compound; space group; method; volume [Å³/atom]; measured
α-titanium trichloride; -; DFT-LDA; 20; volume 24.04 Å³/atom (diffraction)
monoclinic Hf₂TeS₃Cl₄; Cm; r2SCAN+D3(BJ); 24; -
monoclinic Cu₂ZnGa₂S₅; Cm; DFT-LDA; 18; -
hexagonal Nb₂ZnAl₃; P6₃/mmc; DFT (PBEsol); 15; -
monoclinic ordered ZrPtTeS₀.₅Se₂.₅; Pm; rev-vdW-DF2; 24; -
rhombohedral ordered AlP₀.₅Sb₀.₅; R3m; r2SCAN meta-GGA; 25; -
monoclinic W₂Co₃CuNi₂; C2; DFT (PBEsol); 12; -
Zr4SiC2P; P-6m2; PET-OMat-S (machine-learned potential); 16; -
monoclinic AlGa₃NPAs₂; Cm; DFT (PBEsol); 19; -
tetragonal Ba₈Sb₃AsH₄; I4mm; PET-MAD-S 1.6 (machine-learned potential); 31; -
cubic ordered Mg₀.₂₅Cd₀.₇₅TaCu₄; P4̄3m; r2SCAN meta-GGA; 14; -
triclinic Co₄Pt₆Ni₂Cu₃Au; P1; DFT (PBEsol); 13; -
Ta4NbW3Ir2; Amm2; HSE06 hybrid DFT; 16; -
beta-ZrSi; Cmcm; r2SCAN+D3(BJ)-ATM; 17; volume 17.49 Å³/atom (diffraction)
monoclinic Sr₄Cu₂Al₃; C2/m; r2SCAN meta-GGA; 28; -
tetragonal Ag₂Cu₃; P4/mmm; r2SCAN meta-GGA; 14; -
hexagonal VSn₂; P6₄22; PET-OMat-S (machine-learned potential); 20; VSn2 (Fddd): volume 20.24 Å³/atom (diffraction)
rhombohedral Sr₂CaAs₂O₈; R3̄m; DFT (PBEsol); 14; -
cubic ordered In₀.₇₅Ga₀.₂₅As; Pm3̄m; MACE-MPA-0 (machine-learned potential); 22; -
trigonal Li₂TeF₆; P3̄1m; PET-MAD-S 1.6 (machine-learned potential); 11; -
tetragonal NbVRu₂; P4/mmm; DFT (PBEsol); 14; -
trigonal Mn₂AlO₆; P3̄1m; MACE-MPA-0 (machine-learned potential); 9; -
orthorhombic Mg₂LaPd; Cmcm; DFT (PBEsol); 23; -
orthorhombic Ti₅VGa₆; Immm; PET-OMat-S (machine-learned potential); 15; -